r2SCAN meta-GGA gives the (0001) surface plane of α-titanium a work function of 4.53 eV. In the lab, the (0001) surface of Ti (P63/mmc) shows a work function of 4.45 eV ((0001) face).
r2SCAN+rVV10 gives the (112) surface plane of L10 PdZn (space group P4/mmm) a work function of 4.56 eV.
r2SCAN meta-GGA predicts that the (103) surface of SrMg5Al2 (space group Immm) has a work function of 3.83 eV.
r2SCAN meta-GGA predicts that the (101) surface of TiMoN2 (space group Pnma) has a work function of 3.43 eV.
r2SCAN meta-GGA gives the (001) surface of LaGdO2 (space group I41/amd) a work function of 3.14 eV.
r2SCAN meta-GGA gives the (10-12) surface plane of YRe2 (space group P63/mmc) a work function of 3.34 eV.
r2SCAN meta-GGA predicts that the (130) surface of Pt3Sn2 (space group Cmcm) has a work function of 4.79 eV.
r2SCAN meta-GGA gives the (0001) surface plane of YPd3Ga2 (space group P63/mmc) a work function of 4.44 eV.